Simulation summary

Formula & Symmetry & Functional & ΔHf [eV atom⁻¹] & observed \\
\hline
LuGa3 & Pm-3m & r2SCAN meta-GGA & -0.5 & formation enthalpy = -209 kJ/mol (high-temperature direct synthesis calorimetry) \\
C20H40Cl2CoN8O6 & P-1 & r2SCAN+rVV10 & -0.4 & - \\